We ran PBE+D3(BJ) on hexagonal VHfS₄ [P-6m2] and found that its net spin moment is 0.13 Bohr magnetons per atom.

When cubic BiNiY [F-43m] (in the YPtBi lattice) is calculated with GGA-PBE, the net spin moment is 0.00 Bohr magnetons per atom.

We ran PBEsol+U on cubic PrO₂ (at 4 GPa) and found that its net spin moment is 0.33 Bohr magnetons per atom.

When hexagonal MnTe [P6₃/mmc] (+2% axial strain in the [11-20] direction) is calculated with DFT-LDA (remark: not the ground state), the net spin moment is 1.72 Bohr magnetons per atom.

We ran PBE+U on cubic Cu₄EuP₁₂ [Im-3] and found that its net spin moment is 0.41 Bohr magnetons per atom.

When NiAs-type MnSe (+1% axial strain in the [1-100] direction) is calculated with DFT-LDA, the net spin moment is 0.00 Bohr magnetons per atom.

We ran DFT-LDA on orthorhombic NiFeB₂ [Imma] (under biaxial strain of +4.5% in the (001) plane, other dimensions fixed) and found that its net spin moment is 0.18 Bohr magnetons per atom.

We ran WC on Fe2PtNi [Pmm2] and found that its net spin moment is 1.55 Bohr magnetons per atom.

When monoclinic NbVO₄ [Pc] (under biaxial strain of +1.6% in the (001) plane) is calculated with GGA-PBEsol, the net spin moment is 0.33 Bohr magnetons per atom.

When CoAuCu [P3m1] (at 7.5 GPa) is calculated with rSCAN, the net spin moment is 0.00 Bohr magnetons per atom.

When orthorhombic MoNbO₅ [Amm2] (-1.5% axial strain in the [001] direction) is calculated with GGA-PBEsol, the net spin moment is 0.08 Bohr magnetons per atom.

When BiMn2VO7 [Cm] (+2% biaxial strain in the (001) plane) is calculated with PBE+U, the net spin moment is 0.73 Bohr magnetons per atom.

When L10 FeNi (-0.75% axial strain in the [001] direction) is calculated with WC, the net spin moment is 1.63 Bohr magnetons per atom. In experiments on unstrained Fe0.5Ni0.5 (alloy, Fm-3m), the saturation moment per atom is 1.56 μB (single crystal, 300 K, disordered, volume magnetization).

When tetragonal Ni₅PtFeMn [P4/mmm] is calculated with optB88-vdW, the net spin moment is 1.21 Bohr magnetons per atom.

We ran GGA-PBE on cubic ReMgSr₂O₆ [Fm-3m] and found that its net spin moment is 0.10 Bohr magnetons per atom.

When Tl5CoF8 [R-3m] is calculated with PBE+U, the net spin moment is 0.00 Bohr magnetons per atom.

When tetragonal NbRuSr₂O₆ [I4/m] (-3% axial strain in the [110] direction) is calculated with GGA-PBE, the net spin moment is 0.10 Bohr magnetons per atom.

We ran r²SCAN on orthorhombic CuCoNb [Imma] (under biaxial strain of +0.8% in the (001) plane) and found that its net spin moment is 0.57 Bohr magnetons per atom.

We ran TPSS on orthorhombic Cr₄CN₃ [Cmmm] and found that its net spin moment is 0.94 Bohr magnetons per atom.

When orthorhombic Ga₆Fe₆Y [Immm] is calculated with GGA-PBE, the net spin moment is 0.82 Bohr magnetons per atom. In experiments on Ga6Fe6Y (alloy, I4/mmm), the saturation moment per atom is 0.6615 μB (magnetization).

When orthorhombic MnBaF₄ [Cmc2₁] (ferromagnetically ordered) is calculated with GGA-PBE, the net spin moment is 0.83 Bohr magnetons per atom.

When monoclinic CrOCl [P2/c] is calculated with DFT-LDA, the net spin moment is 0.00 Bohr magnetons per atom.

We ran GGA-PBE on monoclinic Pd₄CoC [P2₁/c] and found that its net spin moment is 0.21 Bohr magnetons per atom.

We ran GGA-PBEsol on monoclinic FePdCo₂ [P2₁/m] and found that its net spin moment is 1.57 Bohr magnetons per atom.